(2 2 -1)-oriented KSbS2 surface [C2/c, monoclinic]; r2SCAN+rVV10; surface energy per unit area 0.32 J/m2
delafossite CuRhO2 [R-3m], temperature: 600, bands: hse06, carriers: holes, doping: 19; perturbation theory (r2SCAN+U); ε_∞ (AMSET input) 8.7
PtBa [P6_3/mmc, hexagonal]; r2SCAN+rVV10; shear modulus G 20 GPa; Young's modulus of elasticity 53 GPa
(2 2 -1)-oriented WZn2O4 surface [C2/c, monoclinic]; r2SCAN+U; surface energy per unit area 0.39 J/m2
Sr2LaO3 [Immm]; r2SCAN; formation energy from the elements -2.94 eV atom⁻¹
Al2La3I4 [P-3m1, trigonal]; r2SCAN; mean atomic volume 37.3 Å3/atom
ZrHfBa2O6 [Fm-3m, cubic]; r2SCAN; electronic part of the relative permittivity (ε_el) 4.41; lowest Γ-point optical vibrational wavenumber 43 cm-1; highest Γ-point phonon frequency including LO–TO splitting 808 cm-1; mean wavenumber of the polar vibrational modes 139 cm-1; minimum eigenvalue of the static dielectric tensor 44.6
CuGaAlF7 [Imma]; the Bethe-Salpeter equation (on r2SCAN's bands); BSE binding energy of the lowest singlet exciton 1.797 eV; energy of the lowest singlet exciton relative to the lowest triplet 780.2 meV; oscillator strength f of the lowest-energy bright exciton, maximized over light polarization 1.2 per nm³; total oscillator strength density of the lowest-lying bright exciton 0.40 per nm³; energy spacing from the lowest singlet exciton (S_1) to the first nondark one 1197 meV; first bright exciton energy above S_1 1197 meV
LuSi3O [P-3m1], temperature: 300; Boltzmann equation in r2SCAN+rVV10; direction-averaged lattice contribution to the thermal conductivity at 300 K from Boltzmann transport theory at the r2SCAN level 17.12 W/mK; minimum over directions of the lattice thermal conductivity (LTC) at 300 K using r²SCAN with a dispersion correction 6.99 W/mK; r2SCAN+rVV10 anisotropy ratio (max/min) of the lattice thermal conductivity at 300 K 3.2; mean relative phonon linewidth at 300 K (dispersion-corrected r2SCAN) 0.8 %; off-diagonal share of the lattice thermal conductivity at 300 K from r2SCAN Boltzmann transport 0.94 %
Nb2TaB3O12 [I4_1/amd, tetragonal]; r2SCAN; net magnetic moment μ 0.00 μ_B/atom
(1 0 0)-oriented InCd surface [P4/mmm, tetragonal]; r2SCAN+rVV10; vacuum work function 4.11 eV
Cr2VSiB5 [Pmm2, orthorhombic]; r2SCAN; formation energy from the elements -0.36 eV atom⁻¹
CaF2 [Pnma], (011) surface; r2SCAN; valence band maximum below the vacuum level 8.36 eV; vs lab value: CaF2 (Fm-3m): ionisation energy 11.96 eV (printed as work function, Fermi energy plus half the gap)
Ti2LaCaO5N [Pc, monoclinic]; TASK; computed E_g^dir − E_g (TASK) 0.00 eV
ZnMgO2 [R-3m, rhombohedral], temperature: 300, grain: 20; r2SCAN; lattice thermal conductivity along the most conductive direction at 300 K (BTE, r2SCAN) 12.34 W/mK; isotropic average of the lattice thermal conductivity tensor at 300 K without isotopic disorder (phonon Boltzmann equation, r2SCAN meta-GGA) 11.87 W/mK; Γ_4ph/Γ_total of heat-carrying phonons at 300 K (r2SCAN, BTE) 10.3 %; κ-weighted median phonon MFP (r2SCAN, BTE, 300 K) 17.3 nm; aa component of the lattice thermal conductivity tensor at 300 K (BTE with r2SCAN force constants) 12.34 W/mK; BTE-calculated b-direction phonon thermal conductivity κ_ph at 300 K in r2SCAN 12.34 W/mK
IrSn2O6 [P4_2/mnm, tetragonal]; HSE06 (remark: the magnetic order is undecided); net magnetic moment μ 0.00 μ_B/atom
ZnB12C2 [Imma, orthorhombic]; r2SCAN; shear modulus G 189 GPa; Young's modulus of elasticity 448 GPa
ZrSc2N3 [Immm, orthorhombic], spin-orbit: if heavy; phonons alone in r2SCAN, at 300 K; r2SCAN electron-phonon resistivity at 300 K, SOC-corrected where applicable 11.18 μΩ-cm; r2SCAN electron mean free path at 300 K, including any spin-orbit correction 12.9 nm
Cu [Fm-3m, cubic]; r2SCAN; bulk modulus B_0 164 GPa; vs lab value: bulk modulus 137 GPa
Si5As6H2 [I-43m]; r2SCAN; mean atomic volume 22.3 Å3/atom
Hf3ScN [Pmn2_1, orthorhombic]; r2SCAN; principal plasma energy ratio ħω_p,mid/ħω_p,max 0.83; solar absorption efficiency of a flat surface 47 %; visible light transmittance of a film 200 nm thick 0.00 %; −ε_1/ε_2 at 555 nm 0.00; reflectance at 555 nm 48 %; difference in %R between polarizations (λ = 555 nm) 8 points
Ti4Li3SbO12 [R3, rhombohedral], temperature: 300; HSE06; largest eigenvalue of the κ_l tensor at 300 K (HSE06 + BTE) 4.34 W/mK; isotropic average of κ_l at 300 K in the absence of isotopic disorder (HSE06 Boltzmann transport calculation) 4.21 W/mK; fractional four-phonon scattering rate Γ_4/Γ_tot of heat-carrying phonons at 300 K from the HSE06 Boltzmann transport equation (BTE) 6.2 %; mean free path above which phonons carry half of the heat at 300 K (Boltzmann transport, HSE06) 32.8 nm; lattice thermal conductivity along the a axis at 300 K from the Boltzmann transport equation with HSE06 4.34 W/mK; lattice thermal conductivity along the b axis at 300 K from the Boltzmann transport equation with HSE06 4.34 W/mK
thortveitite (Sc2Si2O7) [C2/m, monoclinic], temperature: 300; Boltzmann equation in r2SCAN; direction-averaged lattice contribution to the thermal conductivity at 300 K from Boltzmann transport theory at the r2SCAN level 10.07 W/mK; worst-direction phonon thermal conductivity k_ph at 300 K (Boltzmann transport, r2SCAN) 9.35 W/mK; r2SCAN Boltzmann-transport lattice thermal conductivity anisotropy (highest/lowest direction) at 300 K 1.17; r2SCAN BTE mode-averaged phonon linewidth normalized by frequency at 300 K 1.78 %; off-diagonal share of the lattice thermal conductivity at 300 K from r2SCAN Boltzmann transport 4.12 %; vs lab value: thermal conductivity 9.3 W/(m K) (polycrystal, 295 K, steady-state thermoreflectance)
PtSe [P42/mbc]; HSE06; computed lowest direct bandgap 1.43 eV; density 11.53 g/cm3; formation energy with respect to competing phases 23 meV per atom
NaSbO2 [Cc, monoclinic]; r2SCAN, static, by perturbation theory; powder-averaged static SHG coefficient 9.45 pm/V; maximum co-polarised NLO coefficient d in the static limit 19.56 pm/V
Ga2GeTe [I-42d, tetragonal]; r2SCAN+rVV10; formation energy from the elements -0.23 eV atom⁻¹
AuPt2YbB [P4mm, tetragonal]; r2SCAN (remark: the magnetic order is undecided); maximum atomic magnetic moment μ_max 0.23 μ_B; magnetisation μ_0M 0.00 T; absolute value of the spin polarization at E_F 0.00 %; energy of the lowest non-ferromagnetic order relative to the ferromagnetic state -1 meV per magnetic atom
CuMgF4 [C2/m]; r2SCAN+U; mean atomic volume 11.2 Å3/atom
HfTeS [P2/m], (30-1) surface; r2SCAN+rVV10; surface energy per unit area 0.25 J/m2
Sr2OI2 [Ibam, orthorhombic]; r2SCAN; net magnetic moment μ 0.00 μ_B/atom
Au4Li [I4/m, tetragonal]; PBEsol; mean atomic volume 16.3 Å3/atom
Ti2In2O7 [Fd-3m, cubic]; HSE06; net magnetic moment μ 0.00 μ_B/atom